1. Cu2AlBS4 in I-4, +1.6% biaxial strain in the (001) plane: optB88-vdW average volume per atom 16.8 Å³ per atom
2. PbZnSn$_4$S$_2$Te$_4$ in Cm: r2SCAN meta-GGA average volume per atom 31.6 Å³ per atom
3. wurtzite MgS in P63mc: DFT-LDA average volume per atom 22.3 Å³ per atom [measured: MgS (Fm-3m): volume = 17.61 Å³/atom (diffraction)]
4. wurtzite ZnO in P63mc: Tersoff (force field) average volume per atom 11.8 Å³ per atom [measured: volume = 11.90 Å³/atom (298 K, diffraction)]
5. Bi$_2$RuLiO$_6$ in R3: HSE06 hybrid DFT (remark: not the ground state) average volume per atom 12.7 Å³ per atom
6. RhTi$_3$ in Cmcm: r2SCAN+SOC average volume per atom 15.6 Å³ per atom
7. CoFeTiSi in F$\bar{4}$3m, -0.75% biaxial strain in the (001) plane: r2SCAN meta-GGA average volume per atom 11.4 Å³ per atom
8. MgHg3Te4 in P3m1: GGA-PBEsol average volume per atom 34.3 Å³ per atom
9. HgCu$_2$BrCl$_2$I in P1, +1.6% biaxial strain in the (001) plane: HSE06 hybrid DFT average volume per atom 28.9 Å³ per atom
10. GeSi$_5$C$_6$ in P$\bar{4}$m2: DFT-LDA average volume per atom 10.5 Å³ per atom
11. Bi$_2$Te$_2$Se in Immm: MACE-MPA-0 (machine-learned potential) average volume per atom 35.4 Å³ per atom
12. Ba4Mg2CuAuSn4 in Imm2: SOGGA11 average volume per atom 36.1 Å³ per atom